Simulation summary

| Compound | Space group | Functional | r2SCAN band gap at 300 K [eV] | experiment |
|---|---|---|---|---|
| ordered Sn₀.₇₅Ge₀.₂₅O₂ | Immm | r2SCAN | 1.31 | - |
| CdAg₂SiS₄ | Pmn2₁ | r2SCAN | 1.32 | band gap = 2.56 eV (powder, diffuse reflectance) |
| β-SrCN₂ | - | r2SCAN | 2.93 | - |
| IrSb3 | Im-3 | r2SCAN | 0.27 | - |
| HfO₂ | Pca2₁ | r2SCAN | 4.30 | HfO2 (phase not stated): band gap = 5.6 eV |
| orthorhombic perovskite AlScO₃ | - | r2SCAN | 4.42 | - |
| Ga₃Fe | P4₂/mnm | r2SCAN | 0.48 | - |
| FeMg₂H₆ | Fm-3m | r2SCAN | 1.86 | - |